formula & space group & system & theory & least direct gap by G0W0 from r2SCAN [eV] & excess of the least direct gap over the band gap by G0W0 from r2SCAN [eV] & measured \\
\hline
scheelite-type LuVO4 & I41/a & - & G₀W₀@r2SCAN & 4.53 & 0.00 & LuVO4 (I41/amd): band gap 3.79 eV (normal-incidence reflectance maximum) \\
KF & Pm-3m, No. 221 & start: r²SCAN & G₀W₀@r2SCAN & 11.25 & 0.04 & KF (Fm-3m): optical gap 9.8 eV (lowest absorption peak) \\